| Crystal | Symmetry | Case | Functional | Result | expt. |
|---|---|---|---|---|---|
| cubic perovskite lanthanum aluminum oxide | - | biaxial ε_∥ = +0.8%, (001) plane | PBEsol | volume 11 Å³/atom | unstrained LaAlO3 (Pm-3m): volume 11.08 Å³/atom (diffraction) |
| ZrSiC₂ | P6₃mc | - | PBE | density 4.407 g/cm³; mean distance to the nearest neighbour 1.963 Å; lattice constant a 3.377 Å; lattice constant c 10.93 Å; mean distance from the Zr site to its 4 nearest neighbours 2.151 Å | - |